Simulation summary

- Li2Cr2O7 [P-1]: HSE computed bandgap energy 3.8 eV
- La3Ga3V2O12 [Ia-3d]: HSE computed bandgap energy 3.2 eV
- SrGaSbO [P6_3mc]: HSE computed bandgap energy 1.7 eV
- KBa4Sr3Bi3Te3 [P2_1/m]: HSE computed bandgap energy 1.1 eV
- BeSnP2 [I-42d]: HSE computed bandgap energy 1.6 eV
- BaHfN2 [Pna2_1]: DD-RSH-CAM with spin-orbit coupling computed bandgap energy 3.4 eV [measured: BaHfN2 (P4/nmm): band gap = 2.17 eV (polycrystal, optical absorption edge)]
- Li2PbCd13Se16 [I-42m]: HSE computed bandgap energy 0.8 eV
- Pt7Au3Se20 [C2/m], without spin polarization: r2SCAN+rVV10 computed bandgap energy 0.0 eV
- ScTi4N4 [I4/m]: r²SCAN computed bandgap energy 0.0 eV
- ZnIn2SiAs4 [I-4]: DD-r2SCANH with spin-orbit coupling computed bandgap energy 1.0 eV
- lithium niobite (LiNbO2): HSE computed bandgap energy 2.4 eV
- Ba9MnSn9Ge8 [R3m]: r²SCAN computed bandgap energy 0.0 eV
- SrZn2As2 [P-3m1]: r²SCAN computed bandgap energy 0.7 eV
- IrOsSbTeSeS [Pc]: HSE computed bandgap energy 0.8 eV
- Sm6Ge2RuS14 [P3]: HSE (remark: 4f levels left out) computed bandgap energy 2.2 eV
- TiTaO3N [P2_1/c]: HSE computed bandgap energy 3.3 eV
- AlTaN2 [P63/mmc]: HSE computed bandgap energy 1.6 eV
- Si3SbAs2 [C2/m]: r2SCAN+D4 computed bandgap energy 1.1 eV
- BaCuScTe3 [Cmcm]: HSE computed bandgap energy 0.9 eV
- KRu2P2 [I4/mmm]: r²SCAN computed bandgap energy 0.0 eV
- Na6Cu7O14 [C2/m]: r²SCAN computed bandgap energy 0.0 eV
- Na2Ti6C3O6 [C2/m]: r²SCAN computed bandgap energy 0.0 eV
- Ni3O4 [Cmmm]: r2SCAN+U computed bandgap energy 1.2 eV
- Co2TeO6 [P4_2/mnm]: r²SCAN computed bandgap energy 0.8 eV
- BaSi3O7 [P21/c]: HSE computed bandgap energy 6.7 eV
- Ba2ZnTeF4 [Amm2]: HSE computed bandgap energy 3.3 eV
- Ba2TiO4 [Pnma]: r2SCANh computed bandgap energy 3.3 eV
- Lu2HfS5 [Cmcm]: HSE computed bandgap energy 2.7 eV
- Nb2MoO8 [Cmcm]: HSE computed bandgap energy 2.3 eV
- Na2AgSb [Cmcm]: HSE06 with spin-orbit coupling computed bandgap energy 1.0 eV
- Sr11Sb4Te5 [Cc]: HSE computed bandgap energy 2.1 eV
- Bi2O2Se [I4/mmm]: HSE computed bandgap energy 1.1 eV